MACE-MPA-0 (machine-learned potential) predicts that rhombohedral Mn5Ge (manganese germanide) (space group R32, no. 155) (remark: not the ground state) has a formation energy of -0.06 eV atom⁻¹.
r2SCAN+D3(BJ) predicts that PbZn3Se4 (space group R3m) has a calculated VBM–CBM gap of 0.92 eV.
r²SCAN predicts that trigonal SrRu2O6 (strontium ruthenium oxide) (space group P-31m, no. 162) has an a-axis lattice constant of 5.266 Å, a c-axis lattice parameter of 5.116 Å, a volumetric mass density of 5.212 g cm⁻³, an average nearest-neighbour interatomic distance of 1.999 Å, a shortest Ru–X distance (X in the first shell) of 1.932 Å and a longest Ru–neighbour distance in the first coordination sphere of 1.932 Å. Experimentally, it has a = 5.206, c = 5.235 Å (295 K, powder diffraction).
v2-sregTM gives AgFeS2 (space group P63/mmc) a calculated VBM–CBM gap of 0.00 eV. When AgFeS2 (I-42d) is measured, the band gap is 0.88 eV (nanostructure, optical measurements on nanowire ensembles).
HSE gives orthorhombic K3AgH4 (potassium silver hydride) (space group Imm2, no. 44) a cell volume per atom of 20.2 Å^3/atom.
r²SCAN predicts that Ir3Pd5 (space group C2/c) has a shortest Pd nearest-neighbor distance of 2.690 Å.
GGA-PBEsol predicts that orthorhombic Au-In-Sn-Bi compound Au3InSn3Bi (space group Pmmm, no. 47) has an electronic DOS in a window of about ±0.2 eV centered on the Fermi energy of 0.429 states/eV per atom.
r²SCAN gives tetragonal BaCdSbF (space group P4/nmm, no. 129) a lowest zone-centre optic mode frequency (negative when imaginary) of 49.48 cm^-1.
PET-OMat-S (machine-learned potential) gives tetragonal AgHg2AlSe4 (silver mercury aluminum selenide) (space group I-42m, no. 121) a stiffness matrix element C44 of 22.44 GPa, a Poisson's ratio ν_H in the Hill approximation of 0.344, a longitudinal sound velocity v_l (polycrystalline) of 3.251 km s⁻¹, a polycrystalline shear wave velocity of 1.583 km s⁻¹ and a Debye temperature from elastic constants of 174.5 K.
GW (G0W0 from r2SCAN) predicts that trigonal GeSi4C5 (space group P3m1, no. 156) (lattice parameters set to SnSi4C5 values) has a calculated VBM–CBM gap of 2.63 eV.
HSE predicts that monoclinic CdAl4SbAs3Se (space group Pm, no. 6) (+1.5% (100) biaxial strain) has a cell volume per atom of 25.6 Å^3/atom.
HSE06+D3 predicts that monoclinic C8H6N2S6 (space group P21/c, no. 14) has an a-axis lattice constant of 4.214 Å, a lattice constant b of 9.997 Å, a c-axis lattice parameter of 14.88 Å, a volumetric mass density of 1.716 g cm⁻³, an average nearest-neighbour interatomic distance of 1.347 Å and a β (conventional cell) of 94.99 deg. Experimentally, it has a = 4.046, b = 9.986, c = 14.858 Å (single crystal, 150 K, single-crystal X-ray diffraction, on the paper's own axes).
GGA-PBEsol predicts that rhombohedral Mg2Cd2S3Se (space group R3m, no. 160) (lattice parameters set to Mg2Zn2S3Se values) has an onset of the high-absorption region (α ≥ 10/μm) of 3.611 eV, a reflectivity at 589 nm of 20.48 %, an index of refraction at 589 nm of 2.645, an absorption index k at 589 nm of 0.138, an index of refraction at 193 nm of 2.576 and an absorption index k at 193 nm of 1.785.
r2SCAN+D3(BJ) gives Nb2Mo3Se10 (space group Cm) (-3.6% biaxial strain in the (001) plane) a cell volume per atom of 19.7 Å^3/atom.
BLYP gives orthorhombic Mn2SeTe (space group Pmmn, no. 59) (lattice parameters set to Cd2SeTe values) a magnetic moment of 2.48 μ_B/atom.
SCAN predicts that cubic Ir-Al compound IrAl (space group P213, no. 198) has a cell volume per atom of 13.6 Å^3/atom.
HSE06+D3(BJ) predicts that trigonal TaPtSe4 (tantalum platinum selenide) (space group P-3m1, no. 164) (remark: doubtful: it includes the strain energy of another functional's geometry) has a formation energy of -0.62 eV atom⁻¹.
HSE gives triclinic MgGaAlSe3Te (space group P1, no. 1) a cell volume per atom of 27.3 Å^3/atom.
optB86b-vdW+SOC gives tetragonal Rh-Cu-Al compound RhCuAl2 (space group P4/mmm, no. 123) an electronic DOS in a window of about ±0.2 eV centered on the Fermi energy of 0.294 states/eV per atom.
r2SCAN-L gives BeAg2PbSe4 (space group I-4) (remark: doubtful: the gap is so narrow that the bands may be crossed or inverted) a calculated minimum direct band gap of 0.033 eV.
DFT-LDA predicts that monoclinic germanium tetrabromide (GeBr4) (space group C2/c, no. 15) (under 8 GPa) has a m_e* of 0.99 m0.
DFT-LDA predicts that AsS (space group C2/c) has a cell volume per atom of 22.4 Å^3/atom. Experimentally, it has a volume of 25.38 Å³/atom (diffraction).
rVV10 gives triclinic Si3H10Cl2N2O4 (space group P-1, no. 2) a volumetric mass density of 1.687 g cm⁻³, an average nearest-neighbour interatomic distance of 1.441 Å, an a-axis lattice constant of 6.546 Å, a lattice constant b of 8.030 Å, a c-axis lattice parameter of 9.709 Å and an avg. 1NN shell distance (Si site) of 1.476 Å.
Stillinger-Weber (force field) predicts that rhombohedral Zn5S3Se2 (space group R3m, no. 160) (-0.75% axial strain in the [0001] direction) has an E_strain of 0.344 meV per atom and a uniaxial tensile stress (negative in compression) of -0.707 GPa.